ZnS (space group P3m1), -2% biaxial strain in the (0001) plane | Stillinger-Weber (force field) | V/N: 19.4 A^3/atom; vs experiment: unstrained ZnS (16-layer polytype, P63mc): volume 19.78 Å³/atom (diffraction)
RhNiAl2 (space group P4/mmm) | PBE | V/N: 12.9 A^3/atom
C8 Ge1 Si7 (space group P3m1) | PET-MAD-S 1.6 (machine-learned potential) | V/N: 10.6 A^3/atom
Hf1 Si8 Ti4 Zr3 (space group Pmm2) | MACE-MPA-0 (machine-learned potential) | V/N: 16.4 A^3/atom
B20 nickel monosilicide (space group P2_13) | PBE | V/N: 11.5 A^3/atom; vs experiment: NiSi (Pnma): volume 12.10 Å³/atom (diffraction)
elemental antimony (Sb) (space group P4/mmm) | r2SCAN+rVV10 | V/N: 29.1 A^3/atom; vs experiment: Sb (R-3m): volume 30.20 Å³/atom (diffraction)
Ge4 Ni1 Pt3 Ti4 (space group R3m) | PET-OMat-S (machine-learned potential) | V/N: 17.3 A^3/atom
alpha-elemental chromium, at 9 GPa | PBEsol | V/N: 10.8 A^3/atom; vs experiment: Cr (Im-3m) at ambient pressure: volume 11.99 Å³/atom (diffraction)